First-principles data

Calculations on CaNi₂In₂(100) surface (space group No. 139) (4.3 Å film) with HSE06 hybrid DFT yield an average DOS within approximately ±0.2 eV of the Fermi level of 0.542 states/eV per atom.

Calculations on Ti₁₀Ga₆C (space group No. 162) with DFT (PBEsol) yield a C33 of 187.5 GPa, a C44 of 87.72 GPa and a VRH Poisson's ratio of 0.260.

Calculations on CaAgCuSi₂ (space group No. 119) with DFT-LDA yield an average DOS within approximately ±0.2 eV of the Fermi level of 0.288 states/eV per atom.

Calculations on a neutral Sc vacancy (15-fold site) in Sc10As3Se3 (space group P31m) (48-atom cell) with r2SCAN meta-GGA yield an average DOS within approximately ±0.4 eV of the Fermi level of 0.698 states/eV per atom.

With HSE03, we obtain for the (110) surface of Fe4PdNi5 (space group Pmmm) (6.1 Å film) an electron work function of 4.6 eV.

With r2SCAN meta-GGA, we obtain for Na₄GaI₅(010) surface (space group No. 12) (9.1 Å film) a γ_surf of 0.2 J m⁻².

With r2SCAN meta-GGA, we obtain for Ti₅CN₄(110) surface (space group No. 139) (4.2 Å film) an avg. NN distance rNN of 2.049 Å, a geometric slab thickness excluding atomic radii of 2.253 Å and a shortest interatomic contact of 2.025 Å.

Calculations on Au₂AgAl(110) surface (space group No. 123) (6.6 Å film) with r2SCAN meta-GGA yield a γ_surf of 0.9 J m⁻².

With vdW-DF3-opt2, we obtain for Hf₂NbGe(110) surface (space group No. 123) (4.9 Å film) (remark: doubtful: it includes the strain energy of another functional's geometry) a γ_surf of 1.9 J m⁻².

Calculations on Mo₂SSe₂Te (space group No. 8) with r²SCAN+D3(BJ) yield a calculated width of the largest electronic gap close to EF of 0.771 eV and a calculated energy separation between the highest filled and lowest empty states of 0.771 eV.

Calculations on LiCdInTeSe₂ (space group No. 1) with r2SCAN meta-GGA yield a direction-averaged hole mass mh (harmonic mean) of 0.384 m_0, a GH of 14.12 GPa, a VRH-averaged elastic modulus E of 37.22 GPa, a mixing enthalpy with respect to Cm LiCdInSe₃ and Cm LiCdInTe₃ of 1.345 meV per atom, a VRH Poisson's ratio of 0.318 and an aggregate compressional wave velocity VP of 3.278 km s⁻¹.

With r2SCAN meta-GGA, we obtain for WRh₅(101̄0) surface (space group No. 189) (4.1 Å film) a γ_surf of 2.8 J m⁻².

With TM, we obtain for Bi incorporated on the Pt sublattice (next to 3 Se and 3 Te) in a sheet of Pt₃Se₄Te₂ (1 in 9) a total spin moment ms of the cell of 1 μB and a maximum spin magnetic moment on a single atom of 0.094 μB.

With r2SCAN meta-GGA, we obtain for Ag incorporated on the Pd sublattice in V₂CoPd (space group No. 123) (1 in 8) an a of 2.610 Å, a c of 7.458 Å, a mean distance between the dopant and its 12 nearest neighbours of 2.726 Å and a lattice volume change on a per-atom basis of 0.534 %.

With r2SCAN meta-GGA, we obtain for Ge incorporated on the Al sublattice (next to 2 P and 2 Sb) in Al₃P₂Sb (space group No. 119) (1 in 15) a total spin moment ms of the cell of 1 μB and a maximum spin magnetic moment on a single atom of 0.135 μB.

Calculations on Ga incorporated on the Sn sublattice in SnGeSi₄ (space group No. 164) (1 in 6) with HSE06 hybrid DFT yield an average DOS within approximately ±0.4 eV of the Fermi level of 0.061 states/eV per atom.

Calculations on Cd incorporated on the Ti sublattice in a sheet of TiZrTaSe₆ (1 in 4) with optPBE-vdW yield an electron work function of 5.3 eV.

Calculations on Zr₃NiCu₂Al₃(101̄0) surface (space group No. 189) (22.5 Å film) with DFT-LDA yield an average DOS within approximately ±0.2 eV of the Fermi level of 0.645 states/eV per atom.

Calculations on a neutral Au-on-Al antisite in V4AuAlC2 (space group P-6m2) (32-atom cell) with HSE06 hybrid DFT yield an average DOS within approximately ±0.4 eV of the Fermi level of 0.406 states/eV per atom.

Calculations on HfZrSSe3 (space group Cm) with rVV10 (remark: doubtful) yield a CBM effective mass of 0.55 m_0.

Calculations on Al substituting for Ni (site 2 of 2) in Sc4CoNi3 (space group P4/mmm) (1 in 12) with r2SCAN meta-GGA (remark: doubtful) yield a total spin moment ms of the cell of 4.819 μB.

In experiments on TiTe2 (P-3m1), the volume is 26.76 Å³/atom (diffraction). Calculations on titanium(IV) telluride (space group No. 186) with r²SCAN+D3(BJ)-ATM+SOC yield a V/N of 28 Å3/atom.

Calculations on Ti₅Mo (space group No. 2) with MACE-MPA-0 (machine-learned potential) yield a V/N of 17 Å3/atom.

With HSE06 hybrid DFT, we obtain for Ta substituting for Ca (next to 3 Ga, 7 In and 3 Pt) in Ca2Pt2In3Ga (space group Cm) (1 in 8) an average DOS within approximately ±0.4 eV of the Fermi level of 0.338 states/eV per atom.

Calculations on Sn₂Si₅C₆Ge (space group No. 160) with vdW-DF-cx yield an average DOS within approximately ±0.4 eV of the Fermi level of 0.097 states/eV per atom.

Calculations on yttrium hypocarbide(001) surface (space group No. 227) (12.8 Å film) with HSE06 hybrid DFT yield an average DOS within approximately ±0.2 eV of the Fermi level of 0.339 states/eV per atom.

Calculations on Pt₃Cu₄Al (space group No. 160) with DFT (PBEsol) yield an average DOS within approximately ±0.2 eV of the Fermi level of 0.517 states/eV per atom, a GH of 69.21 GPa, a VRH-averaged elastic modulus E of 185.7 GPa, a C11 of 319.3 GPa, a C12 of 141.7 GPa and a C13 of 132.9 GPa.

With PET-MAD-S 1.6 (machine-learned potential), we obtain for Fr₂Se (space group No. 225) a bulk modulus B of 11 GPa.

Calculations on a neutral Si-on-Co antisite defect (6-fold site) in Zr₄Co₇Ge₃Si₃ (space group No. 160) (34-atom cell, from the pure elements) with DFT (PBEsol) yield an E_form of 2.9 eV.

With rMS-RPBEl, we obtain for Ag₄SbSe₄(110) surface (space group No. 12) (7.4 Å film) an E_vac − E_VBM of 5.3 eV.

With rMS-RPBEl, we obtain for In3Si3PTe8 (space group P1) (middle pair) (remark: doubtful: it includes the strain energy of another functional's geometry) a pair interaction energy E_int (negative values indicate attraction) of 0.144 eV.

Calculations on Sn substituting for P in AlPSe3 (space group C2/m) (1 in 6) with r²SCAN+D3(BJ) yield an a of 17.60 Å, a unit-cell parameter b of 3.503 Å, a c of 9.493 Å, a mean distance between the dopant and its 3 nearest neighbours of 2.676 Å and a lattice volume change on a per-atom basis of 0.164 %.